| Compound | Symmetry | experimental value | Method | net spin moment [μB per atom] |
|---|---|---|---|---|
| orthorhombic MnAlGe (manganese aluminum germanide) | Pnma | MnAlGe (P4/nmm): net moment 0.567 μB/atom (extrapolated to 0 K, by magnetisation measurements, on a single crystal) | r²SCAN | 0.0 |
| cubic Ba₂ThTcO₆ | Fm-3m | - | r²SCAN | 0.0 |
| monoclinic CuPuBr₆ | C2/m | - | r2SCAN+rVV10 | 0.4 |
| trigonal NiRhRuO₆ | P-31c | - | r2SCAN+U | 0.0 |
| rhombohedral LiGdS₂ | R-3m | - | r²SCAN | 0.0 |
| hexagonal ScCoGa | P6₃/mmc | - | r²SCAN | 0.0 |
| tetragonal BaMg₂PtAl | P4/mmm | - | r²SCAN | 0.2 |
| FeCoIr2 | P4/mmm | - | r²SCAN | 0.0 |
| orthorhombic LaCoAl₃ | Pnma | - | r²SCAN | 0.0 |
| triclinic PbYb₂AlF₉ | P-1 | - | r²SCAN | 0.0 |
| monoclinic Tl₂UPu₂S₆ | C2/m | - | r2SCAN+rVV10 | 1.1 |
| trigonal LiTlNpCl₆ | P-31c | - | r2SCAN+rVV10 | 0.3 |
| triclinic Li₄MnNbW₂O₁₂ | P1 | - | r2SCAN+U | 0.0 |
| orthorhombic TiV₆W₅ | Immm | - | r²SCAN | 0.1 |
| tetragonal Sr₂TaVO₆ | I4/m | - | r2SCAN+U | 0.0 |
| RhPd12Pt3 | P4/mmm | - | r²SCAN | 0.4 |
| monoclinic CuZn₂F₈ | C2/m | - | r²SCAN | 0.1 |
| cubic Yb₂MnSe₄ | Fd-3m | - | r2SCAN+rVV10 | 0.5 |
| Pd7Pt3 | C2/m | - | r²SCAN | 0.4 |
| orthorhombic RbCuPaTe₃ | Cmcm | - | r2SCAN+rVV10 | 0.0 |
| tetragonal Y₂TiPt₄Al₃ | P-4m2 | - | r²SCAN | 0.0 |
| rhombohedral AgTi₄Se₈ | R-3m | - | r²SCAN | 0.1 |
| Ni2Ir | C2/m | - | r²SCAN | 0.8 |
| monoclinic GdAg₃P₂S₈ | C2/c | - | r²SCAN | 0.5 |
| hexagonal Gd₃Mg₃PtGe₂ | P-62m | - | r²SCAN | 0.0 |
| BaPu(PO4)2 | C2/m | - | r2SCAN+U | 0.3 |
| tetragonal Mn₂CrGa | P4/mmm | - | r²SCAN | 0.9 |
| MgRuZn2 | P4/mmm | - | r²SCAN | 0.1 |
| rhombohedral Pu₇SiCl₁₂ | R-3 | - | r2SCAN+U | 2.0 |
| tetragonal Tl₂AgCu₂F₇ | I4/mmm | - | r²SCAN | 0.0 |
| tetragonal Mg₂Co₂Ga | P4/mbm | - | r²SCAN | 0.0 |
| monoclinic NiRhPt | Cm | - | r²SCAN | 0.7 |